Simulation summary

compound & space group & measured & theory & mean atomic volume [Å^3/atom] \\
\hline
hexagonal diamond silicon & - & Si (Fd-3m): volume 20.02 Å³/atom (diffraction) & DFT-PBEsol & 20 \\
Sb6SSe4Te4 & Cm & - & r2SCAN+D3(BJ) & 29 \\
Ge2Bi2SeTe4 & Cm & - & DFT-PBE & 34 \\
delafossite CuAlO2 & R-3m & volume 10.04 Å³/atom (diffraction) & DFT-r2SCAN & 10 \\
ferroelectric sodium nitrite & - & volume 13.83 Å³/atom (diffraction) & PBE+D3(BJ) & 13 \\
SnSSe & C2/m & - & DFT (LDA) & 24 \\
In3GaN4 & P-43m & - & GFN1-xTB (tight binding) & 16 \\
ScAlN2 & C2/m & - & DFT-PBEsol & 10 \\
Co2Ni2AsP3 & Pmm2 & - & DFT (LDA) & 12 \\
bcc iron & - & volume 11.78 Å³/atom (diffraction) & EAM (force field) & 12 \\
white tin (tin) & - & volume 27.05 Å³/atom (diffraction) & RPBE & 29 \\
CoAuSb4 & P2/m & - & SevenNet-0 (machine-learned potential) & 24 \\